DFT results

formula & symmetry & case & experimental value & method & remark & result \\
\hline
ZrMnPt2 & Pmmm, No. 47 & - & - & PBEsol+DMFT & not the ground state & largest lasting moment of a d shell in the paramagnet 2.984 μB; largest instantaneous moment of a d shell 3.279 μB \\
β-beryllium nitride & - & -1.5% equibiaxial strain in (0001) & unstrained Be3N2 (Ia-3): volume 6.75 Å³/atom (diffraction) & rSCAN & - & volume 6.6 Å³ per atom \\
C12H8O4S4 & C2221, No. 20 & -1.2% equibiaxial strain in (001) & - & r2SCAN+D3(BJ) & - & longest distance from O to its first shell of neighbours 1.449 Å; strain normal to the (001) plane 0.661 % \\
Rh5Mn & P-3m1, No. 164 & - & - & rVV10 & - & volume 14.0 Å³ per atom \\